DFT (PBEsol) predicts that Ca4YScS6 (C2/m) has a lowest optical phonon at the zone centre (negative if imaginary) of 130.0 cm⁻¹. mBEEF predicts that Mn3Ga2Al (Cmmm) (+1.5% shear strain between [010] and [001]) has a magnetic moment of 1.40 μB per atom. HSE06 hybrid DFT predicts that ordered Cd0.2Hg0.4Zn0.4Se (I-4m2) has a lattice constant a of 4.211 Å, a lattice constant c of 30.14 Å, a density of 6.460 g/cm³ and a mean distance to the nearest neighbour of 2.572 Å. DFT-LDA predicts that ordered LaIn0.5Ga1.5Al2 (Amm2) has a volume of 20.3 Å³ per atom. rVV10 predicts that ordered MoSe0.5Te1.5 (Pm) (+1.5% uniaxial strain along [100]) has a density of states within about 0.2 eV of the Fermi level of 0.389 states/eV per atom, an energy relative to the unstrained cell of 1.918 meV/atom and a uniaxial stress, positive in tension of 1.455 GPa. SOGGA predicts that ordered K0.5Na0.5ZnAs (P-3m1) has an electron effective mass of 0.05 electron masses. HSE06 hybrid DFT gives Cs2ScO6Cl (Fm-3m) a density of 5.605 g/cm³, a mean distance to the nearest neighbour of 2.003 Å, a lattice constant a of 8.062 Å and a mean distance from the Cs site to its 3 nearest neighbours of 2.867 Å. DFT (PBEsol) predicts that Mg5STe4 (R3m) (remark: doubtful: two programs disagree under PBEsol) has a volume of 31.0 Å³ per atom. DFT (PBEsol) predicts that Na3Ag2AuF6 (C2/m) (remark: without LO-TO splitting) has a highest zone-center phonon of 518 cm⁻¹. r2SCAN meta-GGA predicts that CaCu2Ge2 (I4/mmm) has a volume of 17.2 Å³ per atom. DFT (PBEsol) predicts that Na3PTe4 (I-43m) has a bulk modulus of 19 GPa. rVV10 gives Mo3S2Se4 (P-3m1) (remark: without LO-TO splitting) a highest zone-center phonon of 366 cm⁻¹. DFT (PBEsol) predicts that Mo8CuAg (P-1) has a volume of 15.2 Å³ per atom. r2SCAN+rVV10 gives CoIn2 (P4/mmm) a formation energy of 0.04 eV per atom. DD-PBE0 predicts that BaCaZnTe3 (Cmcm) has a theoretical smallest direct gap of 2.461 eV. r2SCAN meta-GGA predicts that MnP-type nickel monosilicide (-1% uniaxial strain along [001]) has a longest distance from Ni to its first shell of neighbours of 2.667 Å and a mean transverse strain of 0.307 %. r2SCAN meta-GGA gives AgCuMnSiTe4 (I-4) a volume of 28.9 Å³ per atom. r2SCAN+D3(BJ)-ATM predicts that aluminum orthoniobate (P2/c) (remark: without LO-TO splitting) has a highest zone-center phonon of 852 cm⁻¹. HSE06 hybrid DFT predicts that ordered GaP0.8Sb0.2 (Cm) has a theoretical band gap of 1.51 eV. r2SCAN+rVV10 gives LiAg2Ge (Fm-3m) a volume of 15.8 Å³ per atom. When it is measured, the volume is 15.82 Å³/atom (diffraction). HISS gives Rb2GaH5 (I4mm) a theoretical band gap of 2.82 eV. mBEEF gives antifluorite Rb2S (Fm-3m) a volume of 39.9 Å³ per atom. When it is measured, the volume is 37.31 Å³/atom (diffraction). TASK gives magnesium wolframate (C2/c) (remark: doubtful) a hole mass (harmonic mean over directions) of 1.700 m_e. r2SCAN meta-GGA gives ordered In0.75Al0.25As0.5P0.5 (Fmm2) a density of 4.739 g/cm³, a mean distance to the nearest neighbour of 2.473 Å, a lattice constant a of 8.317 Å, a lattice constant b of 8.347 Å, a lattice constant c of 11.77 Å and a mean distance from the P site to its 4 nearest neighbours of 2.525 Å. DFT (PBEsol) gives SrRuRhAs2 (I-4m2) a density of 7.574 g/cm³, a mean distance to the nearest neighbour of 2.597 Å, a lattice constant a of 4.069 Å, a lattice constant c of 11.69 Å and a mean distance from the Sr site to its 16 nearest neighbours of 3.429 Å. PET-OMat-S (machine-learned potential) gives V2Au (C2/m) a formation energy of -0.04 eV per atom. B3LYP gives ordered Cd0.75Zn0.25S (P-43m) (at 6 GPa) a theoretical smallest direct gap of 2.876 eV. DFT (PBEsol) gives silver tantalate (C2/m) (+1.6% biaxial strain in the (010) plane) (remark: without LO-TO splitting) a highest zone-center phonon of 901 cm⁻¹. MS0 predicts that palladium diselenide (Pnnm) has a volume of 20.4 Å³ per atom. Experiment gives PdSe2 (Pbca) a volume of 21.20 Å³/atom (diffraction). r2SCAN meta-GGA gives K2ThGeSeS3 (Pm) a formation energy of -1.47 eV per atom. optB88-vdW gives ScPtC2 (P4/nmm) (on the lattice of ScCoC2) a density of states within about 0.2 eV of the Fermi level of 0.222 states/eV per atom. SCAN+rVV10 predicts that SrGe2BrCl5 (Cm) (remark: doubtful: the cell and its end members may not have kept one structure) has an energy of mixing from SrGe2Br6 and SrGe2Cl6 in the C2/m structure of -16.80 meV/atom.